First-principles data

Fe2Ga3 (P-3m1) | TASK | density of states within about 0.2 eV of the Fermi energy 0.232 states/eV per atom | electron spin polarization in an energy window around EF -24.37 % | largest atomic spin magnetic moment 2.526 μ_B
D022 Pt3V (I4/mmm), -1.5% (100) biaxial strain | PBEsol | density of states within about 0.2 eV of the Fermi energy 0.940 states/eV per atom | ⟨vF⟩ 3.011 10⁵ m/s | electron spin polarization in an energy window around EF 21.01 % | largest atomic spin magnetic moment 0.353 μ_B | strain energy 7.246 meV/atom | average in-plane stress (tensile positive) -5.372 GPa; vs experiment: unstrained Pt3V (phase not stated): ordered moment 1 μB (for V, 1.7 K, atomically ordered)
cubic GaMn3 (Fm-3m) | LDA | density of states within about 0.2 eV of the Fermi energy 1.163 states/eV per atom | ⟨vF⟩ 1.666 10⁵ m/s | electron spin polarization in an energy window around EF 80.15 % | largest atomic spin magnetic moment 1.898 μ_B | spin-orbit-induced magnetic anisotropy energy (positive for an easy axis) 0.000 meV/atom | magneto-crystalline anisotropy energy (MAE) per volume (positive values favour an easy axis) 0.000 MJ/m³; vs experiment: GaMn3 (D0_22, I4/mmm): magnetic anisotropy constant 1 MJ/m³ (298 K); GaMn3 (I4/mmm): ordered moment 2 μB (powder, for Mn, neutron diffraction)
In5AgAuNi5 (Cm) | r²SCAN (remark: doubtful: it includes the strain energy of another functional's geometry) | heat of formation -0.1 eV atom⁻¹
Sc2InGaO6 (R3), R3 order with 67% unlike pairs | PBEsol | volume 12 Å^3/atom
Ga2Al2B3As7 (R3m), at 10 GPa | PBEsol | theoretical band gap 0.0 eV
TaSiNi12Ga2 (I4/mmm) | MACE-MPA-0 (machine-learned potential) | bulk modulus K 191 GPa
Bi3Ga3Au4 (P3m1), +1% biaxial strain parallel to (0001), zero out-of-plane strain | LDA | density of states within about 0.2 eV of the Fermi energy 0.419 states/eV per atom
MoZrGe4 (F222), in the unit cell of TiMoGe4 | r²SCAN | density of states within about 0.2 eV of the Fermi energy 0.326 states/eV per atom
VTi3Se8 (P-3m1) | r2SCAN+rVV10 | density of states within about 0.4 eV of the Fermi energy 0.390 states/eV per atom | electron spin polarization in an energy window around EF 36.11 % | largest atomic spin magnetic moment 1.396 μ_B
Mo5V3 (P4/mmm) | PET-OMat-S (machine-learned potential) | lowest ω_opt(Γ) (< 0 if imaginary) 65.21 cm-1
NiZn2O3 (P-3m1) | SevenNet-l3i5 (machine-learned potential) | lowest ω_opt(Γ) (< 0 if imaginary) 92.65 cm-1
KSbF6 (Fm-3m), +1.5% uniaxial strain along [001] | LDA | electron band mass 0.92 m0
21R-silicon carbide (R3m) | PBEsol | electron band mass 0.50 m0; vs experiment: SiC (α, P63mc): electron mass 0.6 m_e (averaged effective mass)
arsenic trisulfide (Pnma) | rev-vdW-DF2 | theoretical Eg^dir 1.154 eV; vs experiment: As2S3 (phase not stated): smallest direct gap 2.9 eV (single crystal, optical absorption and reflectivity)
HfWO5 (C2/m), +1% uniaxial strain along [001], other dimensions held | r²SCAN (remark: doubtful) | electron band mass 1.32 m0
Al4InAsSb4 (I-4), pressure: 1 GPa | BLYP+D3 | hole conductivity effective mass (directional harmonic mean) 0.158 m0
NiFe5Cr (R3m) | MACE-MPA-0 (machine-learned potential) | heat of formation 0.1 eV atom⁻¹
KCo2S2 (I4/mmm) | WC (remark: doubtful: it includes the strain energy of another functional's geometry) | heat of formation -0.6 eV atom⁻¹
Ga5NiMoTa (Pmm2) | PBEsol | volume 15 Å^3/atom
In2ZnAg (R-3m), +2.4% biaxial strain parallel to (0001), zero out-of-plane strain | HSE06 (remark: doubtful: the k-mesh, or the interpolation on it, may be too coarse) | density of states within about 0.2 eV of the Fermi energy 0.288 states/eV per atom | ⟨vF⟩ 10.49 10⁵ m/s
ZrAuPO5 (C2/c) | r²SCAN | average nearest-neighbor distance at the 3-coordinate Au site 2.292 Å
B2 lanthanum bismuthide | PBEsol | density of states within about 0.2 eV of the Fermi energy 1.009 states/eV per atom | ⟨vF⟩ 3.459 10⁵ m/s
LiSb3O4Br2 (Amm2), +1% biaxial strain in the (100) plane | r2SCAN+D4+SOC | volume 18 Å^3/atom